First-principles data

When Ti6W5Al in Immm (+1.5% uniaxial strain along [100]) is calculated with PET-OMat-S (machine-learned potential), the strain-induced change in total energy is 0.877 meV/atom and the uniaxial stress (+ tensile, − compressive) is 1.220 GPa. When Ce₂MnCuSi₄ in Amm2 is calculated with PET-OMat-S (machine-learned potential), the Voigt–Reuss–Hill shear modulus is 49.63 GPa, the Young's modulus E in the Hill approximation is 127.4 GPa, the polycrystalline Poisson's ratio ν (Hill average) is 0.283, the longitudinal wave speed cL in a polycrystal is 5.215 km/s, the transverse elastic wave velocity in the polycrystal is 2.869 km/s and the Debye characteristic temperature from elastic data is 366.0 K. When V₃Ta₅ in P4/mmm is calculated with MACE-MPA-0 (machine-learned potential), the formation energy is 0.02 eV per atom. When Zr₂NbMn₂ in Immm is calculated with PBEsol+DMFT, the maximum dynamically screened moment of a d shell in the paramagnetic state is 0.271 μ_B, the largest instantaneous d-shell moment m_inst is 1.997 μ_B and the quasiparticle mass renormalization is 1.198. We ran DFT (PBEsol) on Sc₅As₄Se in Immm and found that its theoretical band-gap energy is 0.00 eV. Experiment gives Ag2PdO2 (Immm) a volume of 13.56 Å³/atom (diffraction). When Ag₂PdO₂ in Immm is calculated with PET-MAD-S 1.6 (machine-learned potential), the volume is 13.7 Å³ per atom. When Ti4C2SnPb in P2/m is calculated with DFT (PBEsol), the formation energy is -0.71 eV per atom. We ran rVV10 on GeH2Br2 in C2/c (remark: doubtful) and found that its harmonic mean of the directional hole effective masses is 1.823 m_0. When Sr₃Mo₂Se₇ in I4/mmm is calculated with GAM, the net spin moment is 0.34 μB per atom. When Ir₈AgAu in P2/m is calculated with hybrid DFT (HSE06), the Debye characteristic temperature from elastic data is 352.9 K. We ran revTPSS on L12 Pt₃Sn in Pm3̄m (-2% [111] uniaxial strain) and found that its theoretical band-gap energy is 0.00 eV. When Ca₂Pd₃AgGa₄ in P4̄m2 is calculated with PET-OMAD-S (machine-learned potential), the second-order elastic constant C44 is 27.38 GPa, the polycrystalline Poisson's ratio ν (Hill average) is 0.402, the longitudinal wave speed cL in a polycrystal is 3.982 km/s, the transverse elastic wave velocity in the polycrystal is 1.616 km/s and the Debye characteristic temperature from elastic data is 204.9 K. We ran DFT (r2SCAN) on Ca₃SnF₂ in Cmcm (remark: doubtful) and found that its electron effective mass is 0.63 m_0. We ran DFT (PBEsol) on LaCoNiGa₅ in C2 and found that its theoretical band-gap energy is 0.00 eV. We ran DFT (LDA) on BaFePtO6 in P-31c (spins alternating (0001) planes) (remark: doubtful) and found that its net spin moment is 0.00 μB per atom. When ordered PbCdSe₀.₅Te₁.₅ in I4/mmm is calculated with DFT (r2SCAN), the density is 7.545 g/cm3, the mean nearest-neighbour (NN) spacing is 3.049 angstrom, the lattice constant a is 6.201 angstrom, the lattice parameter c is 12.60 angstrom and the ⟨d⟩ from the Pb site to its 6 NNs is 3.117 angstrom.